First-principles data

Crystal & Symmetry & System & observed & Theory & Calculated band gap [eV] \\
\hline
ordered Ca$_{0.5}$Sr$_{0.5}$F$_{2}$ & R$\bar{3}$m & (11$\bar{2}$0) face, thickness t = 4.0 Å & - & RPBE+D3 & 5.73 \\
TiHfN & Pmn2$_{1}$ & (100) face, thickness t = 4.7 Å & - & PBE+rVV10L & 0.00 \\
MgHf2O5 & Cmcm & - & - & HSE06@PBE & 6.54 \\
MoGeSi & Cmmm & (010) surface, 8.1 Å film & - & GGA-PBE & 0.00 \\
ordered Ga$_{0.75}$Al$_{0.25}$P$_{0.5}$As$_{0.5}$ & Cm & (010) face, thickness t = 5.9 Å & - & HSE06@PBE & 0.91 \\
orthorhombic CuSrO$_{2}$ & - & (001) face, thickness t = 7.8 Å & CuSrO2 (Cmcm): optical gap = 1.42 eV (roughly, for light polarised along the Cu–O chains, at 300 K, by optical absorption and photoreflectance, on a single crystal) & PBE+D3(BJ) & 0.62 \\
NiPtSi & P3m1 & (11$\bar{2}$0) face, thickness t = 5.8 Å & bulk NiPtSi (P-62m): band gap = 0 eV (metallic, no gap) & r²SCAN+rVV10 & 0.00 \\
HgK$_{4}$PAs & Cm & - & - & HSE06@PBE & 1.49 \\